Simulation summary

[DFT-LDA] Ni-Hg compound NiHg (Pm-3m), compare: mixture: DFT-LDA atomic volume = 14.25 Å^3/atom, LDA-calculated formation enthalpy ΔHf at 0 K = 0.094 eV/atom; vs measured: NiHg (P4/mmm): volume = 13.98 Å³/atom (diffraction)